{"formula": "cubic MoReO₆", "sg": "Fm3̄m, no. 225", "xc": "DFT (r2SCAN)", "cell volume per atom [Å3/atom]": 13}
{"formula": "YCF2", "sg": "R-3m", "xc": "r²SCAN+D4", "cell volume per atom [Å3/atom]": 13}
{"formula": "hexagonal ZrMoC₂", "sg": "P6₃/mmc, no. 194", "case": "NSP calculation", "xc": "DFT (r2SCAN)", "cell volume per atom [Å3/atom]": 11}
{"formula": "hexagonal SrAgBi", "sg": "P6₃/mmc, no. 194", "xc": "DFT (r2SCAN)", "cell volume per atom [Å3/atom]": 30, "experiment": "volume = 29.10 Å³/atom (diffraction)"}
{"formula": "hexagonal ZrBeSi", "sg": "P6̄m2, no. 187", "xc": "DFT (r2SCAN)", "cell volume per atom [Å3/atom]": 15}
{"formula": "hexagonal aluminium iodate", "sg": "P6₃, no. 173", "xc": "DFT (r2SCAN)", "cell volume per atom [Å3/atom]": 14}
{"formula": "trigonal CaMg₂As₂", "sg": "P3̄m1, no. 164", "xc": "r²SCAN+rVV10", "cell volume per atom [Å3/atom]": 23, "experiment": "volume = 23.26 Å³/atom (diffraction)"}
{"formula": "cubic PtSiS", "sg": "P2₁3, no. 198", "xc": "DFT (r2SCAN)", "cell volume per atom [Å3/atom]": 16}
{"formula": "K2CdP2O7", "sg": "C2/c", "xc": "DFT (r2SCAN)", "cell volume per atom [Å3/atom]": 14, "experiment": "volume = 13.78 Å³/atom (diffraction)"}
{"formula": "orthorhombic bismuth indate", "sg": "Pnma, no. 62", "xc": "DFT (r2SCAN)", "cell volume per atom [Å3/atom]": 14, "experiment": "volume = 13.99 Å³/atom (diffraction)"}
{"formula": "trigonal Rh₂CuH₃", "sg": "P3̄m1, no. 164", "xc": "DFT (r2SCAN)", "cell volume per atom [Å3/atom]": 8}
{"formula": "zinc(II) selenide", "xc": "DFT (r2SCAN)", "cell volume per atom [Å3/atom]": 23, "experiment": "volume = 22.76 Å³/atom (diffraction)"}
{"formula": "PaH2", "sg": "Fm-3m", "case": "no spin", "xc": "DFT (r2SCAN)", "cell volume per atom [Å3/atom]": 12}
{"formula": "tetragonal La₂NSeF", "sg": "I4̄m2, no. 119", "xc": "DFT (r2SCAN)", "cell volume per atom [Å3/atom]": 21}
{"formula": "trigonal Ti₃₆Al₂₀N₂₁", "sg": "P3m1, no. 156", "xc": "DFT (r2SCAN)", "cell volume per atom [Å3/atom]": 13}
{"formula": "trigonal Li₂PdAg₃", "sg": "P3̄m1, no. 164", "xc": "DFT (r2SCAN)", "cell volume per atom [Å3/atom]": 16}
{"formula": "orthorhombic NBrCl₂", "sg": "Pmm2, no. 25", "xc": "r²SCAN+D4", "cell volume per atom [Å3/atom]": 34}
{"formula": "tetragonal Cs₂TiS₃", "sg": "I4mm, no. 107", "xc": "DFT (r2SCAN)", "cell volume per atom [Å3/atom]": 34}
{"formula": "monoclinic FeNiP₄", "sg": "Pc, no. 7", "xc": "DFT (r2SCAN)", "cell volume per atom [Å3/atom]": 13}
{"formula": "rhombohedral LaCoH₆", "sg": "R3̄m, no. 166", "xc": "DFT (r2SCAN)", "cell volume per atom [Å3/atom]": 9}
{"formula": "trigonal CdSb₂O₆", "sg": "P3̄1m, no. 162", "xc": "DFT (PBE)", "cell volume per atom [Å3/atom]": 13}
{"formula": "cubic RuPdBe₂", "sg": "Fm3̄m, no. 225", "xc": "DFT (r2SCAN)", "cell volume per atom [Å3/atom]": 11}
{"formula": "rhombohedral AgGeCl₃", "sg": "R3̄, no. 148", "xc": "DFT (PBE)", "cell volume per atom [Å3/atom]": 27}
{"formula": "tetragonal barium molybdate(VI)", "xc": "hybrid DFT (HSE06)", "cell volume per atom [Å3/atom]": 17, "experiment": "volume = 16.67 Å³/atom (298 K, diffraction)"}
{"formula": "orthorhombic ThVB₄", "sg": "Pbam, no. 55", "xc": "DFT (PBEsol)", "cell volume per atom [Å3/atom]": 11}
{"formula": "monoclinic NaGeNbO₅", "sg": "Cc, no. 9", "xc": "r²SCAN+rVV10", "cell volume per atom [Å3/atom]": 13, "experiment": "NaGeNbO5 (P21/c): volume = 12.87 Å³/atom (diffraction)"}
{"formula": "cubic VRuAs", "sg": "F4̄3m, no. 216", "xc": "DFT (r2SCAN)", "cell volume per atom [Å3/atom]": 16}
{"formula": "rhombohedral ZnWN₂", "sg": "R3m, no. 160", "xc": "r²SCAN+rVV10", "cell volume per atom [Å3/atom]": 10}
{"formula": "rhombohedral potassium hexachloroniobate(V)", "sg": "R3, no. 146", "xc": "r²SCAN+rVV10", "cell volume per atom [Å3/atom]": 29}
{"formula": "LiIO2F2", "sg": "Imma", "xc": "r²SCAN+rVV10", "cell volume per atom [Å3/atom]": 13}
{"formula": "orthorhombic NaIO₂F₂", "sg": "Cmcm, no. 63", "xc": "DFT (r2SCAN)", "cell volume per atom [Å3/atom]": 16, "experiment": "volume = 15.43 Å³/atom (293 K, diffraction)"}
{"formula": "cubic Cs₂TlSb", "sg": "Fm3̄m, no. 225", "xc": "hybrid DFT (HSE06)", "cell volume per atom [Å3/atom]": 46}